Simulation summary

Hf4GaN3 (No. 194) by rVV10 (remark: doubtful: it includes the strain energy of another functional's geometry) → E_form -1.41 eV/atom
HfTiS4 (Cmmm), +4.5% biaxial strain in the (001) plane by PBE → strain-induced change in total energy 33.45 meV atom⁻¹, mean in-plane stress σ_∥ (positive = tensile) 5.320 GPa
Na5AgTe3 (No. 189) by r2SCAN → E_form -0.81 eV/atom
Li8MnO6 (R-3), at 2.5 GPa by PBEsol → volume per atom 7.8 Å^3/atom
CuAgCl2 (No. 123), on the lattice of NaAgCl2 by PET-MAD-S 1.6 (machine-learned potential) (remark: without LO-TO splitting) → maximum zone-center phonon frequency (no LO-TO splitting) 168 cm-1
calcium fluoride (CaF2) (No. 136) by PBE (remark: without LO-TO splitting) → maximum zone-center phonon frequency (no LO-TO splitting) 413 cm-1 [experimental value: CaF2 (fluorite, Fm-3m): highest zone-centre phonon = 323 cm⁻¹ (single crystal, 300 K, Raman spectroscopy)]
W3TaFe8 (No. 156) by r2SCAN → near-Fermi-level density of states (DOS, window half-width ≈ 0.4 eV) 0.816 states/eV per atom, spin polarisation near the Fermi level 3.82 %, largest single-site spin moment (m_max) 2.560 μB
FeRhPtAl (No. 47), +1% uniaxial strain along [010] by PBEsol → near-Fermi-level density of states (DOS, window half-width ≈ 0.2 eV) 0.816 states/eV per atom, average electron speed at the Fermi level 2.831 10⁵ m/s, spin polarisation near the Fermi level -72.40 %, largest single-site spin moment (m_max) 2.994 μB, strain-induced change in total energy 0.655 meV atom⁻¹, longitudinal stress in uniaxial tension (+) or compression (−) 1.721 GPa
BiScSe2Te, sheet by PBE → ⟨d_NN⟩ 2.793 Å, height difference Δz between the highest and lowest atoms 7.018 Å, cell length a 4.129 Å, b-axis lattice constant 7.236 Å, Sc-site bond length averaged over the 6 nearest neighbours 2.887 Å
Cd8S3Se5 (No. 10) by LDA → calculated band gap 0.00 eV
LaCoCu (No. 62) by PBE → magnetic moment per atom 0.00 μB/atom
In2GaAlN4 (No. 4), +4.5% shear strain between [100] and [010] by HSE06 → calculated band gap 1.90 eV
AlMn (No. 221) by SevenNet-l3i5 (machine-learned potential) → volume per atom 12.8 Å^3/atom
β-silicon nitride (No. 176), +2% biaxial strain in the (0001) plane, other dimensions held by PBEsol → ⟨d_NN⟩ 1.757 Å, shortest Si nearest-neighbour distance 1.756 Å, longest Si bond length in the first coordination shell 1.768 Å
NiPt3Pd2Au2 (No. 42), +0.75% biaxial strain in the (010) plane by MACE-MPA-0 (machine-learned potential) → volume per atom 15.9 Å^3/atom
CsSnI2Br perovskite (P4/mmm), +1% uniaxial strain along [100] by PET-OMat-S (machine-learned potential) → strain-induced change in total energy 0.506 meV atom⁻¹, longitudinal stress in uniaxial tension (+) or compression (−) 0.345 GPa
Mg2ScNbO6 (No. 123) by MACE-MPA-0 (machine-learned potential) → volume per atom 12.9 Å^3/atom
InGa2Sb3 (No. 8), Cm order with 50% unlike pairs by SevenNet-0 (machine-learned potential) → volume per atom 32.2 Å^3/atom
CdIn2SnSb4 (Cm) by PET-OMAD-S (machine-learned potential) → volume per atom 34.4 Å^3/atom
Sn6SSe5 (No. 38), -1% biaxial strain in the (001) plane by rev-vdW-DF2 → longest Sn bond length in the first coordination shell 3.015 Å, relative change in the (001) interplanar spacing 0.275 %
Pb2BiTaO6 (Amm2), -2.25% biaxial strain in the (001) plane, other dimensions held by PBEsol → strain-induced change in total energy 12.16 meV atom⁻¹, mean in-plane stress σ_∥ (positive = tensile) -5.064 GPa
AlB5N4P2 (No. 38), at 4.5 GPa by PBE+D3 → calculated minimum direct energy gap 0.589 eV
zinc-blende gallium antimonide (No. 216) by revPBE → volume per atom 30.6 Å^3/atom
MgZnW2O8 (No. 3) by MACE-MPA-0 (machine-learned potential) (remark: without LO-TO splitting) → maximum zone-center phonon frequency (no LO-TO splitting) 849 cm-1
TaSi4C3Ge2 (No. 156) by PET-OMAD-S (machine-learned potential) (remark: doubtful: it includes the strain energy of another functional's geometry) → E_form 0.07 eV/atom
CdCoO2 (No. 160) by MACE-MPA-0 (machine-learned potential) (remark: not the ground state) → polycrystalline shear modulus in the Voigt-Reuss-Hill approximation 21.52 GPa, aggregate Young's modulus Y (VRH) 60.78 GPa, elastic stiffness c11 155.4 GPa, elastic stiffness c12 99.82 GPa, elastic stiffness c13 83.81 GPa, elastic stiffness c33 197.3 GPa
NiAs-type chromium antimonide (No. 194) by LDA → magnetic moment per atom 1.43 μB/atom
potassium hydrogen difluoride (KHF2) (No. 140), +2.4% biaxial strain in the (110) plane by LDA → volume per atom 12.5 Å^3/atom [experimental value: unstrained KHF2 (I4/mcm): volume = 13.68 Å³/atom (diffraction)]
PtCoSi2 (No. 26), -1.2% uniaxial strain along [100] by PBE → cell length a 3.354 Å, b-axis lattice constant 5.983 Å, lattice constant c 5.346 Å, calculated density 9.602 g/cm^3, ⟨d_NN⟩ 2.308 Å, shortest Co nearest-neighbour distance 2.274 Å
NaMnAs (No. 129) by LDA+U → largest single-site spin moment (m_max) 4.230 μB [experimental value: ordered moment = 4.01 μB (powder, for Mn, 14 K, neutron diffraction)]
Hf4PtZn (C2/m), on the lattice of Hf4PtCd by r2SCAN → near-Fermi-level density of states (DOS, window half-width ≈ 0.2 eV) 0.586 states/eV per atom
HfSiC2 (No. 186), +1.5% biaxial strain in the (10-10) plane, other dimensions held by HSE06@PBE → calculated band gap 1.75 eV